Calculated properties

Formula  Space group  System  Method  Remark  Result  lab value
pyrite iron disulfide  Pa-3, No. 205  -  GGA-PBEsol  -  computed minimum direct band gap 0.360 eV  -
rock-salt potassium bromide  -  -  PET-OMAD-S (machine-learned potential)  without LO-TO splitting  highest phonon wavenumber at q = 0 (without LO–TO splitting) 109 cm^-1  KBr (Fm-3m): highest zone-centre phonon 115 cm⁻¹ (film, far-infrared transmission)
Ti3CN  R3m  -  PET-OMat-S (machine-learned potential)  doubtful: the cell is unstable against strain in DFT  B0 170 GPa  -
Re2Nb  P-3m1, No. 164  -  GGA-PBEsol  -  volumetric mass density 16.68 g/cm3; average nearest-neighbor distance ⟨dNN⟩ 2.709 Å; cell parameter a 4.424 Å; lattice constant c 2.733 Å; average distance from the Re site to its 8 nearest neighbors 2.716 Å  -
gamma-CuTi-type AgTi  -  +3% biaxial strain in the (001) plane, other dimensions held  r²SCAN  doubtful  average Fermi velocity 3.032 10⁵ m/s; energy relative to the unstrained structure 22.74 meV/atom  -
HfSiC2  R3m, No. 160  -1.2% biaxial strain in the (0001) plane  GGA-PBEsol  -  cell volume per atom 12.7 Å³ per atom  -
InSc2N3  P-3m1, No. 164  -  GGA-PBEsol  -  Debye temperature derived from elastic moduli 671.3 K  -
Li2CN2  I4/mmm  +1.8% shear strain between [100] and [001]  DFT-LDA  -  energy relative to the unstrained structure 0.040 meV/atom; τ 0.078 GPa  -
Zn2CaAs2  P-3m1, No. 164  -  r2SCANh  -  computed E_gap 1.48 eV  -
Al2AsP  R-3m, No. 166  -  GGA-PBEsol  -  volumetric mass density 3.897 g/cm3; average nearest-neighbor distance ⟨dNN⟩ 2.548 Å; cell parameter a 3.606 Å; lattice constant c 18.14 Å; average distance from the As site to its 6 nearest neighbors 2.626 Å  -
TiSiC2  P-4m2, No. 115  -  HSEsol  doubtful: the step to a band edge, which was taken from another method's bands, may not hold here  computed minimum direct band gap 1.505 eV  -
MoW2RuC4  Pmm2, No. 25  -  GGA-PBEsol  -  average DOS within approximately ±0.2 eV of the Fermi level 0.376 states/eV per atom; VRH shear modulus G 252.8 GPa; Hill-averaged Young's modulus 623.5 GPa; Poisson's ratio (Hill) 0.233; longitudinal sound speed in the polycrystalline material 7.583 km s⁻¹; transverse sound velocity vt of the polycrystalline aggregate 4.473 km s⁻¹  -